Compound; Space group; Case; Functional; Remark; Result; expt.
Ag3Sb; #59; at a (010) biaxial strain of +2%; r2SCAN+rVV10; -; DOS near E_F (about ±0.4 eV) 0.208 states/eV per atom; -
ordered CdS0.2Se0.8; #44; neutral cadmium vacancy defect (next to 4 Se), relative to the pure elements, supercell of 30 atoms; PET-OMat-S (machine-learned potential); -; defect formation enthalpy ΔH_f 3.31 eV; -
PbSnSTe; R3m; -; DFT (PBEsol); -; "Hill shear modulus 29.88 GPa; VRH-averaged elastic modulus E 75.41 GPa; elastic stiffness c11 90.49 GPa; elastic stiffness c12 29.01 GPa; elastic stiffness c13 40.59 GPa; elastic stiffness c33 73.55 GPa"; -
CuCrS2; #160; neutral chromium antisite on the copper site, relative to the pure elements, supercell of 28 atoms; DFT (PBEsol); -; defect formation enthalpy ΔH_f 0.74 eV; -
NiAs-type CrTe; P63/mmc; -; DFT (PBE); -; average volume per atom 23.0 Å^3/atom; volume = 21.31 Å³/atom (diffraction)
Al8Te4SeS3; -; nanosheet; HSE06@PBE; -; "theoretical widest gap in the density of states around E_F 1.912 eV; theoretical electronic gap between occupied and empty levels 1.912 eV"; -
ordered Ge0.125Si0.875; #6; neutral silicon vacancy defect (site 5 of 7), supercell size: 32 atoms; PBEsol0; doubtful; "theoretical electronic gap between occupied and empty levels 0.000 eV; net magnetic moment of the simulation cell (spin only) 0.248 μB; largest local magnetic moment (spin contribution) 0.014 μB"; -
Ge2Sb2Te5; #8; (010) face, 9.2 Å thin film; DFT (PBE); -; E_vac − E_F 4.68 eV; Ge2Sb2Te5 (metastable rock salt, Fm-3m): work function = 5.1 eV (film, (111) face, laser photoemission)
AgCu2Sn; #38; arsenic on the tin site (site 2 of 2), 12.5% As-doped; DFT (PBEsol); -; DOS near E_F (about ±0.4 eV) 0.276 states/eV per atom; -
YSc3HfZrO10; Cm; -; DFT (PBE); -; theoretical VBM–CBM gap 4.44 eV; -
filled skutterudite LaFe4Sb12; -; silicon on the antimony site, 8.33% Si-doped; DFT (r2SCAN); doubtful; "DOS near E_F (about ±0.4 eV) 0.366 states/eV per atom; spin polarization P close to the Fermi level -70.10 %"; -
Co3Pt2Cu3; #115; -; MACE-MPA-0 (machine-learned potential); -; "elastic stiffness c44 100.3 GPa; Poisson's ratio (Voigt–Reuss–Hill average) 0.320"; -
In4AlP4Sb; Cm; -; DFT (PBE); -; "Hill shear modulus 30.08 GPa; VRH-averaged elastic modulus E 76.35 GPa"; -
Ta3CN2; #38; (010) face, 4.6 Å thin film; DFT (PBEsol); -; E_vac − E_F 4.37 eV; -
RhCuAl2; Pmm2; Zn substituting for Cu (site 1 of 3), 1 in 6; DFT (PBEsol); -; DOS near E_F (about ±0.4 eV) 0.314 states/eV per atom; -
ordered Ge0.8Si0.2; #12; (100) face, 11.5-Å-thick slab passivated with hydrogen; DFT-LDA; -; electron affinity (EA) 3.47 eV; -
Al2AsPO8; I-4; -; DFT (PBE); doubtful: it includes the strain energy of another functional's geometry; formation energy per atom -2.33 eV per atom; -
ordered Sb2Se1.5Te1.5; #2; (110) face, 14.0 Å thin film; r2SCAN+rVV10; -; theoretical min. direct gap 0.505 eV; -
SnSiGe; Cm; (010) surface, 8.4 Å film, hydrogen-capped; DFT (PBE); -; γ (relative to bulk and molecular H2) 0.272 J m-2; -
Bi2Sb2S3Te3; -; nanosheet; hybrid DFT (HSE06); -; theoretical VBM–CBM gap 1.05 eV; -
HgZnSeTe; P3m1; (11-20) surface, 8.6 Å film; PBEsol+D3(BJ); -; E_vac − E_VBM 5.47 eV; -
rutile HfO2; -; nitrogen on the oxygen site, substitution level 1/16; DFT (r2SCAN); -; "net magnetic moment of the simulation cell (spin only) 1 μB; largest local magnetic moment (spin contribution) 0.547 μB"; -
Mg2CdC3N6; C2/m; -; DFT (PBEsol); -; "harmonic mean of the directional hole effective masses 1.022 m0; Hill shear modulus 27.83 GPa; VRH-averaged elastic modulus E 76.46 GPa; highest zone-center phonon frequency of the computed cell 2107 cm^-1; MgCN2–CdCN2 mixing energy (R-3m endmembers as reference) 4.306 meV/atom; Poisson's ratio (Voigt–Reuss–Hill average) 0.374"; -
Zr2Ag; #139; -; DFT (PBE); -; "DOS near E_F (about ±0.2 eV) 0.639 states/eV per atom; average v_F 4.211 10⁵ m/s"; -